Crystal, Space group, System, Method, Remark, Result
YAgTe2, P-421m, -, "derived from HSE06, and from the study of doping limits (r2SCAN+rVV10, against HSE06's band edges)", -, Fermi energy range ΔEF between the two doping limits 0.98 eV
K3In2AlTe6, I4/mcm, -, r2SCAN+rVV10, -, magnetization M 0.00 Bohr magnetons per atom
Hf₄Cd₃PbN₂, P-3m1, -, LDA, -, E_f -0.91 eV per atom
Ni₁₂Cu₄Zn₆PbBi₂, P4/mmm, -, r2SCAN, -, bulk modulus K 90 GPa
Zn2(NH2)F3, Pmn21, -, HSE06, -, calculated Eg^dir 5.33 eV; density ρ 3.59 g/cm^3; energy above the convex hull of competing phases 8 meV per atom
LaYSiPoO4, Pbcm, -, r2SCAN, -, mean atomic volume 16.3 Å³ per atom
CoPd4Pt2Cu, P4/mmm, -, r2SCAN, the magnetic order is undecided, max. atomic moment 2.31 μB; magnetisation μ0M 0.37 T; absolute spin polarisation at the Fermi level 31 %; ferromagnetic stabilization energy relative to the lowest competing magnetic order 0.0 meV per magnetic atom
natisite-type Na₂TiGeO₅, -, -, HSE06, -, calculated bandgap 5.37 eV
SnGeTe₂, Pm, -, r2SCAN+rVV10, -, magnetization M 0.00 Bohr magnetons per atom
NaNiAsO₄, R-3, -, r2SCAN+U+rVV10, -, magnetization M 0.00 Bohr magnetons per atom
Cs₁₂Ag₅BiAuTa₅Te₂₀Se₄, F222, (0 0 1) slab, r2SCAN, -, surface energy per unit area 0.06 J m⁻²
CsKZnBe₂Te₄, C2/m, -, r2SCAN+rVV10, -, calculated bandgap 2.30 eV
Lu₃Mg₂GaGe₂O₁₂, I4₁/a, (1 1 0) slab, r2SCAN, may be polar, surface energy per unit area 2.03 J m⁻²
TaFeCo, Imma, (112) surface, r2SCAN, -, surface energy per unit area 2.84 J m⁻²
ScAl₃N₄, I-42m, -, HSE06, -, calculated bandgap 4.09 eV
ScHf5Pd16Si7, Pmm2, -, r2SCAN, -, mean atomic volume 15.3 Å³ per atom
orthorhombic YAlO₃, -, "ion: H, by: interstitial, directions: 1", a learned potential (on structures that it relaxed and DFT didn't), -, "Em (H_i, lowest-barrier path, MLIP) 0.56 eV"
MgSnSe₃, Fddd, -, r2SCAN+rVV10, -, density ρ 5.12 g/cm^3; energy above the convex hull of competing phases 47 meV per atom; cohesive energy per atom 3.47 eV per atom
KGd₃S₄F₂, P-3m1, -, "an estimate of Ce³⁺'s light (PBEsol ΔSCF and a learned potential's force constants, scaled to measurement)", -, estimated photon energy of 5d → 4f emission from trivalent cerium 2.30 eV
TaW, Cmmm, -, r2SCAN, -, magnetization M 0.00 Bohr magnetons per atom
RbSeS, P-1, -, r2SCAN+rVV10, -, magnetization M 0.00 Bohr magnetons per atom
K2C2O4·H2O, C2/c, -, r2SCAN, -, magnetization M 0.00 Bohr magnetons per atom
berlinite (AlPO₄), P3₁21, -, r2SCAN+rVV10, -, magnetization M 0.00 Bohr magnetons per atom
KCaSF, Pnma, (1 0 0) slab, r2SCAN, -, surface energy per unit area 0.42 J m⁻²